First-principles data

We ran PBE+D3 on antifluorite Mg2Pb and found that its longitudinal acoustic velocity (v_L) is 3.71 km s⁻¹, its shear sound velocity is 2.18 km s⁻¹ and its T_Debye is 242 K. In the lab, it shows a Debye temperature of 244 K (300 K). We ran DFT (r2SCAN) on rock-salt IRb and found that its longitudinal acoustic velocity (v_L) is 2.30 km s⁻¹, its shear sound velocity is 1.26 km s⁻¹ and its T_Debye is 107 K. Experiment gives IRb (Fm-3m) a longitudinal speed of sound of 2.245 km/s (298 K), a transverse speed of sound of 1.16 km/s (B1, polycrystal) and a Debye temperature of 115 K (calorimetric, fit at T near theta/2). We ran DFT (PBEsol) on beta-FeSe (P4/nmm) and found that its longitudinal acoustic velocity (v_L) is 3.12 km s⁻¹, its shear sound velocity is 1.86 km s⁻¹ and its T_Debye is 196 K. In experiments on it, the Debye temperature is 223 K (in the orthorhombic phase below about 90 K, from the low-temperature heat capacity, on a single crystal). We ran DFT (r2SCAN) on hcp Cd (P63/mmc, No. 194) and found that its longitudinal acoustic velocity (v_L) is 3.08 km s⁻¹, its shear sound velocity is 1.65 km s⁻¹ and its T_Debye is 187 K. In experiments on Cd (P63/mmc), the longitudinal speed of sound is 2800 m/s (typical value), the transverse speed of sound is 1.5 km/s (polycrystal, 293 K) and the Debye temperature is 160 K (calorimetric, from Cv measurements). We ran RPBE on fcc Ca (Fm-3m) and found that its longitudinal acoustic velocity (v_L) is 4.25 km s⁻¹, its shear sound velocity is 2.35 km s⁻¹ and its T_Debye is 213 K. Experimentally, Ca (Fm-3m) has a longitudinal speed of sound of 4.39 km/s, a transverse speed of sound of 2210 m/s (fcc (A1), 348 K) and a Debye temperature of 230 K (fcc). We ran rVV10 on 1T-NiTe2 (P-3m1, No. 164) and found that its longitudinal acoustic velocity (v_L) is 3.35 km s⁻¹, its shear sound velocity is 1.75 km s⁻¹ and its T_Debye is 194 K. We ran BEEF-vdW on rock-salt NbC (Fm-3m) and found that its longitudinal acoustic velocity (v_L) is 8.59 km s⁻¹, its shear sound velocity is 5.13 km s⁻¹ and its T_Debye is 750 K. Measurements on it find a Debye temperature of 761 K (calorimetric, per gram-atom of alloy, low-temperature heat capacity). When EuOs4Sb12 (Im-3) is calculated with r2SCAN+D3, the longitudinal acoustic velocity (v_L) is 4.38 km s⁻¹, the shear sound velocity is 2.41 km s⁻¹ and the T_Debye is 276 K. Experiment gives EuOs4Sb12 (Im-3) a Debye temperature of 304 K (filled skutterudite, single crystal, calorimetric, fitted together with an Einstein mode). We ran BLYP on W (Im-3m, No. 229) and found that its longitudinal acoustic velocity (v_L) is 4.95 km s⁻¹, its shear sound velocity is 2.65 km s⁻¹ and its T_Debye is 345 K. In experiments on W (Im-3m), the longitudinal speed of sound is 5208 m/s (bcc, polycrystal), the transverse speed of sound is 2.89 km/s (polycrystal, 295 K) and the Debye temperature is 315 K (calorimetric, fit at T near theta/2). When AsCV2 (P63/mmc, No. 194) is calculated with BEEF-vdW, the longitudinal acoustic velocity (v_L) is 7.29 km s⁻¹, the shear sound velocity is 4.16 km s⁻¹ and the T_Debye is 597 K. Experiment gives AsCV2 (P63/mmc) a Debye temperature of 444 K (211 MAX phase, calorimetric). When LaAu2Ge2 (I4/mmm) is calculated with DFT (r2SCAN), the longitudinal acoustic velocity (v_L) is 3.71 km s⁻¹, the shear sound velocity is 1.84 km s⁻¹ and the T_Debye is 222 K. We ran DFT-LDA on ZnTe (F-43m) and found that its longitudinal acoustic velocity (v_L) is 3.90 km s⁻¹, its shear sound velocity is 2.10 km s⁻¹ and its T_Debye is 231 K. Experiment gives it a longitudinal speed of sound of 3.8 km/s (298 K) and a Debye temperature of 225 K (cubic, single crystal). We ran revPBE on YAG (Al5O12Y3) (Ia-3d, No. 230) and found that its longitudinal acoustic velocity (v_L) is 8.18 km s⁻¹, its shear sound velocity is 4.76 km s⁻¹ and its T_Debye is 701 K. When it is measured, the longitudinal speed of sound is 8.56 km/s (garnet), the transverse speed of sound is 4.95 km/s and the Debye temperature is 750 K (single crystal). When NdAlGe (I41md) is calculated with BEEF-vdW, the longitudinal acoustic velocity (v_L) is 4.97 km s⁻¹, the shear sound velocity is 2.98 km s⁻¹ and the T_Debye is 346 K. We ran MS2 on zinc-blende AsIn (F-43m, No. 216) and found that its longitudinal acoustic velocity (v_L) is 4.08 km s⁻¹, its shear sound velocity is 2.22 km s⁻¹ and its T_Debye is 239 K. When it is measured, the longitudinal speed of sound is 4.2 km/s, the transverse speed of sound is 2.35 km/s and the Debye temperature is 248 K (cubic, 300 K). We ran PBE+D3 on Ba (Im-3m, No. 229) and found that its longitudinal acoustic velocity (v_L) is 2.13 km s⁻¹, its shear sound velocity is 1.27 km s⁻¹ and its T_Debye is 102 K. Measurements on it find a longitudinal speed of sound of 2080 m/s (bcc, 293 K), a transverse speed of sound of 1160 m/s, or 1.16 km/s (W type (bcc)) and a Debye temperature of 110 K (bcc). We ran DFT (PBE) on matlockite-type BaClF (P4/nmm, No. 129) and found that its longitudinal acoustic velocity (v_L) is 3.83 km s⁻¹, its shear sound velocity is 2.02 km s⁻¹ and its T_Debye is 232 K. When NaCl-type LaN is calculated with vdW-DF2, the longitudinal acoustic velocity (v_L) is 5.58 km s⁻¹, the shear sound velocity is 3.17 km s⁻¹ and the T_Debye is 387 K. As measured, it has a Debye temperature of 300 K (B1, calorimetric, computed per mole of metal atoms, not per mole of all atoms, low-temperature specific heat). When orthopyroxene GeMnO3 is calculated with RPBE, the longitudinal acoustic velocity (v_L) is 4.31 km s⁻¹, the shear sound velocity is 2.59 km s⁻¹ and the T_Debye is 358 K. In the lab, it shows a Debye temperature of 230 K (orthopyroxene (enstatite type), calorimetric, from heat capacity between 15.6 and 29 K). In the lab, GeMnO3 (ilmenite structure, R-3) shows a longitudinal speed of sound of 6.96 km/s (polycrystal) and a transverse speed of sound of 3.61 km/s (polycrystal). We ran optB88-vdW on CeCo3B2 (P6/mmm) and found that its longitudinal acoustic velocity (v_L) is 6.49 km s⁻¹, its shear sound velocity is 3.60 km s⁻¹ and its T_Debye is 534 K. In the lab, it shows a Debye temperature of 505 K (calorimetric, T^3 term of low-temperature specific heat). We ran optB88-vdW on ferroselite (FeSe2) and found that its longitudinal acoustic velocity (v_L) is 5.83 km s⁻¹, its shear sound velocity is 3.59 km s⁻¹ and its T_Debye is 458 K. In the lab, FeSe2 (Pnnm) shows a Debye temperature of 366 K (calorimetric, near 0 K, from T^3 law). When rutile-type F2Ni is calculated with PBE+D3 (remark: D3 may have made this false), the longitudinal acoustic velocity (v_L) is 5.93 km s⁻¹, the shear sound velocity is 2.87 km s⁻¹ and the T_Debye is 416 K. In experiments on it, the longitudinal speed of sound is 6.147 km/s (rutile, 300 K, isotropic Hill average from single-crystal elastic constants, ultrasonic pulse), the transverse speed of sound is 3.088 km/s (rutile, 300 K, isotropic Hill average from single-crystal elastic constants, ultrasonic pulse) and the Debye temperature is 461.9 K (rutile, 300 K, from elastic constants, from Hill average sound velocities at room temperature, ultrasonic pulse). We ran r2SCAN+rVV10 on IrNb3 (Pm-3n, No. 223) and found that its longitudinal acoustic velocity (v_L) is 5.81 km s⁻¹, its shear sound velocity is 3.13 km s⁻¹ and its T_Debye is 402 K. When it is measured, the Debye temperature is 377 K (A15). We ran DFT (r2SCAN) on AlB2-type B2Mn and found that its longitudinal acoustic velocity (v_L) is 8.81 km s⁻¹, its shear sound velocity is 5.55 km s⁻¹ and its T_Debye is 901 K. Measurements on it find a Debye temperature of 630 K (calorimetric, low-temperature heat capacity). When wurtzite InN is calculated with r2SCAN+D4, the longitudinal acoustic velocity (v_L) is 5.62 km s⁻¹, the shear sound velocity is 2.86 km s⁻¹ and the T_Debye is 383 K. Measurements on it find a Debye temperature of 660 K (298 K). When bromargyrite (AgBr) is calculated with BEEF-vdW, the longitudinal acoustic velocity (v_L) is 2.73 km s⁻¹, the shear sound velocity is 1.19 km s⁻¹ and the T_Debye is 134 K. In the lab, it shows a longitudinal speed of sound of 2.9 km/s and a Debye temperature of 144 K (298 K, calorimetric, fitted to room-temperature data). When sylvite (ClK) is calculated with DFT (PBE), the longitudinal acoustic velocity (v_L) is 3.88 km s⁻¹, the shear sound velocity is 2.20 km s⁻¹ and the T_Debye is 225 K. When it is measured, the longitudinal speed of sound is 3.88 km/s (sylvite), the transverse speed of sound is 2.18 km/s (sylvite, isotropic polycrystal average) and the Debye temperature is 231 K (bulk value). We ran SCAN on corundum-type O3V2 (R-3c, No. 167) and found that its longitudinal acoustic velocity (v_L) is 8.40 km s⁻¹, its shear sound velocity is 4.50 km s⁻¹ and its T_Debye is 693 K. In the lab, O3V2 (R-3c) shows a longitudinal speed of sound of 7.517 km/s (α-Al2O3 type (trigonal), single crystal, 273 K, Hill average, ultrasonic pulse), a transverse speed of sound of 4.058 km/s (α-Al2O3 type (trigonal), single crystal, 273 K, Hill average, ultrasonic pulse) and a Debye temperature of 580 K. When B33 NiZr (Cmcm, No. 63) is calculated with LAK, the longitudinal acoustic velocity (v_L) is 4.98 km s⁻¹, the shear sound velocity is 2.14 km s⁻¹ and the T_Debye is 268 K. In the lab, it shows a Debye temperature of 270 K (CrB type). We ran DFT-LDA on L12 ZrRh3 (Pm-3m) and found that its longitudinal acoustic velocity (v_L) is 6.15 km s⁻¹, its shear sound velocity is 3.40 km s⁻¹ and its T_Debye is 459 K. Measurements on ZrRh3 (Pm-3m) find a Debye temperature of 436 K (calorimetric). We ran r2SCAN+D3 on hcp Ru (P63/mmc) and found that its longitudinal acoustic velocity (v_L) is 7.13 km s⁻¹, its shear sound velocity is 4.15 km s⁻¹ and its T_Debye is 577 K. Experimentally, it has a longitudinal speed of sound of 6534 m/s (hcp), a transverse speed of sound of 3740 m/s (hcp) and a Debye temperature of 580 K (A3). When B1 BrK is calculated with PBE+D3, the longitudinal acoustic velocity (v_L) is 3.12 km s⁻¹, the shear sound velocity is 1.73 km s⁻¹ and the T_Debye is 166 K. In the lab, BrK (Fm-3m) shows a longitudinal speed of sound of 3.051 km/s (rock salt, single crystal, 300 K, Hill average of single-crystal constants, ultrasonic pulse), a transverse speed of sound of 1.696 km/s (rock salt, single crystal, 300 K, Hill average of single-crystal constants, ultrasonic pulse) and a Debye temperature of 177 K (rock salt).